Formula & Symmetry & Case & expt. & Theory & Remark & Result \\
\hline
RuRhCoAl(11$\bar{2}$0) surface & P3m1 & 8.2 Å slab & - & HSE06 & doubtful: it includes the strain energy of another functional's geometry & γ$_{surf}$ 2.06 J/m2 \\
AlB2-type titanium diboride & - & Lu$_\text{Ti}$ center, substituted fraction x = 1/8 & - & r²SCAN & - & density of electronic states g(E) within roughly 0.4 eV on either side of the Fermi level 0.130 states/eV per atom \\
LaPd$_{2}$GeSb & P4/nmm & - & - & PBEsol & - & elastic tensor component C$_{33}$ 165.8 GPa; elastic tensor component C$_{44}$ 36.02 GPa; Poisson's ratio (Voigt–Reuss–Hill average) 0.357; polycrystalline longitudinal sound velocity 4.316 km s⁻¹; transverse sound velocity v$_{t}$ of the polycrystalline aggregate 2.035 km s⁻¹; Θ$_{D}$ (elastic) 249.2 K \\
hafnia & P4$_{2}$/nmc & - & HfO2 (P21/c): shear modulus = 109.2 GPa (powder, sonic resonance at room temperature); HfO2 (monoclinic, P21/c): Young's modulus = 240 GPa (298 K) & SevenNet-l3i5 (machine-learned potential) & - & G$_{VRH}$ 49.13 GPa; polycrystalline Young's modulus (Hill) 134.7 GPa; elastic tensor component C$_{11}$ 355.0 GPa; elastic tensor component C$_{12}$ 228.6 GPa; elastic tensor component C$_{13}$ 53.39 GPa; elastic tensor component C$_{33}$ 264.3 GPa \\
Ru$_{2}$Co$_{3}$Ni$_{5}$ & P3m1 & - & - & N12 & doubtful: it includes the strain energy of another functional's geometry & ΔE$_{f}$ 0.10 eV/atom \\
SrPdAuSi$_{2}$ & I$\bar{4}$m2 & Ga$_\text{Si}$ center, substituted fraction x = 1/10 & - & HSE06 & - & density of electronic states g(E) within roughly 0.4 eV on either side of the Fermi level 0.358 states/eV per atom \\
Ga$_{5}$AlN$_{6}$ & Pm & Vac$_\text{Ga}^{0}$ center (site 5 of 5), supercell of 24 atoms & - & WC & - & cell spin magnetic moment 2.969 μ_B; highest spin moment of any atom 0.619 μ_B \\
MnCuGa & P6$_{3}$/mmc & - & - & r²SCAN & - & ΔE$_{f}$ -0.19 eV/atom \\
Pd$_{5}$AuCu$_{4}$ & Amm2 & - & - & PBEsol & - & transverse sound velocity v$_{t}$ of the polycrystalline aggregate 2.096 km s⁻¹; Θ$_{D}$ (elastic) 295.2 K \\
LaPd$_{4}$ZnAl$_{2}$ & R$\bar{3}$m & Zn$_\text{Al}^{0}$ center, supercell of 32 atoms & - & HSE06 & - & density of electronic states g(E) within roughly 0.4 eV on either side of the Fermi level 0.370 states/eV per atom \\
Ru$_{3}$Pt$_{2}$ & I4/mmm & Ru$_\text{Pt}^{0}$ center, Pt-rich case, periodic cell with 25 atoms & - & SCAN & doubtful: it includes the strain energy of another functional's geometry & defect formation energy 0.11 eV \\
SrNi$_{3}$Si$_{2}$ & P6$_{3}$/mmc & Ni$_\text{Si}^{0}$ center, 36-atom supercell, referenced to the pure elements & - & MS-B86bl & doubtful: it includes the strain energy of another functional's geometry & defect formation energy 2.06 eV \\
TiNb(110) surface & I4/mmm & 4.9 Å slab & - & HSE06 & - & calculated band gap 0.00 eV \\
NbW(010) surface & Amm2 & 11.2 Å slab & - & HSE06 & - & calculated band gap 0.00 eV \\
TiRuP & P$\bar{6}$2m & - & band gap = 0 eV (C22 (Fe2P type), a metal, no gap) & HSE06 & - & calculated band gap 0.00 eV \\
Sc$_{2}$Fe$_{3}$Al(10$\bar{1}$0) surface & P6$_{3}$/mmc & 8.6 Å slab & - & HSE06 & - & net spin moment 1.00 μ_B/atom \\
CdInSbS & R3m & Cu$_\text{Cd}$ center, substituted fraction x = 1/7 & - & GAM & - & calculated highest occupied to lowest unoccupied eigenvalue gap 0.000 eV \\
neptunium dioxide(311) surface & Fm$\bar{3}$m & 8.0 Å slab & - & PBEsol+SOC & - & highest spin moment of any atom 2.845 μ_B; maximum on-site orbital magnetic moment (absolute value) 2.990 μ_B \\
BaIrNiSi$_{2}$ & I$\bar{4}$m2 & Ag$_\text{Ir}$ center, substituted fraction x = 1/5 & - & r²SCAN & - & lattice parameter along the a axis 4.087 angstrom; unit cell dimension c 12.20 angstrom; mean dopant–neighbour distance over the 4 closest atoms 2.428 angstrom; change in cell volume per atom 0.958 % \\
SrMgPt$_{2}$Si$_{2}$(10$\bar{1}$0) surface & P$\bar{3}$m1 & 11.0 Å slab & - & r²SCAN & - & work function 4.45 eV \\
W$_{7}$Mo & R$\bar{3}$m & Mo$_\text{W}^{0}$ center (site 1 of 3), W-rich case, periodic cell with 32 atoms & - & r²SCAN & - & defect formation energy 0.01 eV \\
Pb$_{8}$SeS$_{5}$Te$_{2}$ & Fmm2 & - & - & HSE06 & doubtful: the cell's symmetry or starting geometry may have kept it from a lower structure & ΔH$_{mix}$ relative to Pb$_{4}$Se$_{3}$Te (Fmmm) and Pb$_{4}$S$_{3}$Te (Fmmm) 3.554 meV per atom \\
wurtzite aluminum arsenide & P6$_{3}$mc & - & AlAs (F-43m): volume = 22.67 Å³/atom (diffraction) & SG4 & - & mean atomic volume 22.7 Å³/atom \\
GdCuGe & P6$_{3}$/mmc & - & - & PBEsol & - & density of electronic states g(E) within roughly 0.4 eV on either side of the Fermi level 0.448 states/eV per atom; electron spin polarization in an energy window around E$_{F}$ 2.06 %; highest spin moment of any atom 7.002 μ_B \\
FeCo$_{3}$Ni$_{8}$(10$\bar{1}$0) surface & P$\bar{3}$1m & 3.7 Å slab & - & HSE06 & doubtful: the cells may be in different spin or electronic states, so their differences needn't come from the stated change & net spin moment 1.37 μ_B/atom \\
V$_{4}$Cr$_{2}$Mn$_{3}$(11$\bar{2}$0) surface & P$\bar{3}$m1 & 8.0 Å slab & - & PBEsol & - & calculated band gap 0.00 eV \\
BaSr$_{3}$Pt$_{4}$Te$_{4}$ & C2/m & - & - & HSE06 & - & calculated band gap 0.00 eV \\
Li$_{2}$CdSiS$_{4}$(100) surface & I$\bar{4}$ & 8.4 Å slab & - & HISS & doubtful: it includes the strain energy of another functional's geometry & γ$_{surf}$ 0.60 J/m2 \\
CsYCdBr$_{6}$ & P312 & - & - & r²SCAN+SOC & - & calculated band gap 3.80 eV \\
copper molybdate & Cmcm & - & - & HISS & - & highest spin moment of any atom 0.817 μ_B \\
NiCo$_{3}$Al$_{2}$ & P4/mmm & - & - & PBEsol+DMFT & - & maximum PM-phase persistent d-shell moment 0.501 μ_B; maximum short-time (τ = 0) d-shell moment 1.459 μ_B; quasiparticle mass enhancement 1.971 \\
Cs$_{3}$ClBr$_{2}$(10$\bar{1}$0) surface & P$\bar{3}$m1 & 13.0 Å slab & - & vdW-DF3-opt2 & doubtful: it includes the strain energy of another functional's geometry & γ$_{surf}$ 0.32 J/m2 \\